Calculated properties

According to r2SCAN, LiInTe2 (P3m1) has a calculated direct band gap of 1.241 eV. As measured, LiInTe2 (chalcopyrite, I-42d) has a band gap of 1.46 eV.
According to evGW0@r2SCAN, two-layer pseudowollastonite (CaSiO$_{3}$) (No. 15) (-1% (001) biaxial strain) has a calculated direct band gap of 7.654 eV.
According to mBEEF, CdO (Fm-3m) (-2.25% biaxial strain in the (110) plane) (remark: doubtful: the gap is so narrow that the bands may be crossed or inverted) has a calculated direct band gap of 1.210 eV. Experiment gives unstrained CdO (Fm-3m) a smallest direct gap of 2.3 eV (approximate).
At the B3PW91 level, Cs$_{2}$AgScCl$_{6}$ (No. 225) shows a calculated direct band gap of 5.193 eV.
According to HSE06, GaAlAs$_{2}$ (No. 8) has a calculated direct band gap of 1.732 eV.
At the PBEsol level, In$_{3}$GaP$_{3}$As (No. 38) shows a calculated direct band gap of 0.392 eV.
At the HSE06 level, YAgTe$_{2}$ (No. 10) shows a calculated direct band gap of 1.665 eV.
At the WC level, zinc-blende ZnTe (at a pressure of 2 GPa) shows a calculated direct band gap of 1.423 eV. Measurements on ZnTe (F-43m) at ambient pressure find a band gap of 2.3 eV (bulk).
At the HSE06 level, ScAlN$_{2}$ (No. 123) (+3.6% (001) biaxial strain) shows a calculated direct band gap of 1.894 eV.
According to TASK, cubic Ba$_{2}$BiTaO$_{6}$ (No. 225) has a calculated direct band gap of 3.653 eV. In the lab, Ba2BiTaO6 (R-3) shows a band gap of 3.2 eV (film, 40 nm, optical absorption).
According to DD-PBE0+SOC, In$_{2}$Ga$_{3}$BP$_{6}$ (No. 25) has a calculated direct band gap of 0.936 eV.
According to HSE06, Mg$_{2}$Se$_{3}$O (No. 4) (lattice fixed to that of Mg$_{2}$S$_{3}$O) has a calculated direct band gap of 2.063 eV.
At the HSE12s level, SrAg$_{2}$Se$_{2}$ (No. 164) shows a calculated direct band gap of 1.607 eV.
According to M11, Mg$_{3}$CdTe$_{4}$ (No. 215) has a calculated direct band gap of 6.989 eV. Experimentally, Mg3CdTe4 (alloy, F-43m) has a band gap of 2.8 eV (film).
At the PBEsol level, Ba2MgSeO6 (Fm-3m) shows a calculated direct band gap of 0.919 eV.
At the HSE06 level, InAl$_{3}$As$_{2}$Sb$_{2}$ (No. 160) (+3% biaxial strain in (0001), no Poisson relaxation) shows a calculated direct band gap of 0.878 eV, a strain-induced change in total energy of 21.28 meV/atom and an average in-plane stress (tensile positive) of 3.873 GPa.
At the HISS level, H (No. 139) (at a pressure of 2 GPa) shows a calculated direct band gap of 11.33 eV. In experiments on H2 (solid, P63/mmc) at ambient pressure, the optical gap is 11.1 eV (solid hydrogen, absorption edge, approximate).
According to HISS, B$_{4}$N$_{2}$PAs (No. 156) (remark: doubtful) has a calculated direct band gap of 1.238 eV.
At the HSE06 level, Sb$_{2}$ScAlO$_{6}$ (No. 160) shows a calculated direct band gap of 4.470 eV.
At the MVS level, Ca$_{2}$NI (No. 194) (at a pressure of 1 GPa) shows a calculated direct band gap of 3.020 eV.
According to HSE06, KTaF$_{6}$ (No. 225) (lattice fixed to that of TlTaF$_{6}$) has a calculated direct band gap of 8.664 eV.
According to HSE06, Ba$_{2}$AuO$_{2}$F (No. 166) has a calculated direct band gap of 3.614 eV, a shear modulus (VRH average) of 11.88 GPa, a Hill-averaged Young's modulus of 32.85 GPa, a C$_{11}$ of 75.07 GPa, a C$_{12}$ of 52.49 GPa and a C$_{13}$ of 34.11 GPa.
At the DSH+SOC level, Y$_{4}$N$_{2}$S$_{2}$Se (No. 12) shows a calculated direct band gap of 2.849 eV.
According to r2SCAN50, LiNaMoO$_{4}$ (No. 82) has a calculated direct band gap of 9.524 eV.
At the HSE06 level, K$_{4}$Na$_{2}$PBi (No. 187) shows a calculated direct band gap of 0.439 eV.
According to HSE06, SiGe (P-6m2) (+2.4% shear strain between [0001] and [11-20]) has a calculated direct band gap of 1.238 eV, a strain-induced change in total energy of 2.048 meV/atom and a shear stress τ of 1.279 GPa.
At the r2SCAN0 level, Ga$_{2}$AlN$_{2}$P (No. 44) shows a calculated direct band gap of 2.097 eV.
At the HSE06 level, Mg2CdBN3 (P63/mmc) shows a calculated direct band gap of 0.700 eV.
According to r2SCAN, LuGa$_{2}$N$_{3}$ (No. 44) (lattice fixed to that of LuAl$_{2}$N$_{3}$) has a calculated direct band gap of 2.572 eV.
At the LDA level, LaGaSe$_{2}$ (No. 4) shows a calculated direct band gap of 0.668 eV.
According to HSE06, rhombohedral perovskite KNbO$_{3}$ has a calculated direct band gap of 4.837 eV.
According to HISS, Cd$_{5}$S$_{2}$Se$_{3}$ (No. 166) has a calculated direct band gap of 1.204 eV.